First-principles data

With r²SCAN, we obtain for tetragonal Ge2Sn (I-4m2) (remark: without LO-TO splitting) a highest Γ-point phonon frequency of 258 cm⁻¹.
Calculations on triclinic calcium pyrovanadate (P-1) (+3% [010] uniaxial strain, lateral dimensions fixed) with GGA-PBEsol (remark: without LO-TO splitting) yield a highest Γ-point phonon frequency of 907 cm⁻¹.
With DFT-LDA, we obtain for triclinic AlClBr2 (P1) (remark: doubtful: it includes the strain energy of another functional's geometry) a formation enthalpy of -1.6 eV/atom.
With r2SCAN+D3(BJ), we obtain for MgHgS2 (R-3m) (+1% biaxial strain in the (0001) plane) a computed band gap of 2.0 eV.
With TPSS, we obtain for orthorhombic TaPt2 (Immm) (under +3.6% shear between [100] and [010]) a computed band gap of 0.0 eV.
Calculations on MnPt2Ga (P4/mmm) with HSE (remark: not the ground state) yield a formation enthalpy of -0.8 eV/atom.
In experiments on Ca2Sb2O7 (Imma), the bulk modulus is 154.6 GPa (295 K, high-pressure X-ray diffraction to 9.23 GPa). With GGA-PBEsol, we obtain for triclinic calcium pyroantimonate (P-1) a compression modulus of 81 GPa.
Calculations on Cu6S2Se (I4/mmm) with PBEsol+U yield a modulus of rigidity (Hill average) of 25.62 GPa, an aggregate Young's modulus Y (VRH) of 70.93 GPa, an elastic stiffness coefficient c11 of 142.9 GPa, an elastic stiffness coefficient c12 of 69.83 GPa, an elastic stiffness coefficient c13 of 91.38 GPa and an elastic stiffness coefficient c33 of 126.7 GPa.
With GAM, we obtain for cubic HfPdAgAl (F-43m) a volume of 17 Å3/atom.
With DFT-LDA, we obtain for Ba3SrMg2As4 (Cm) a volume of 30 Å3/atom.
With GGA-PBEsol, we obtain for tetragonal platinum monosulfide (P42/m) (-0.75% equibiaxial strain in (001)) a lowest optical phonon frequency at Γ (imaginary shown as negative) of 70.55 cm⁻¹.
With optB88-vdW, we obtain for rhombohedral tungsten disulphide (-0.8% [1-100] uniaxial strain) a lowest optical phonon frequency at Γ (imaginary shown as negative) of 289.2 cm⁻¹.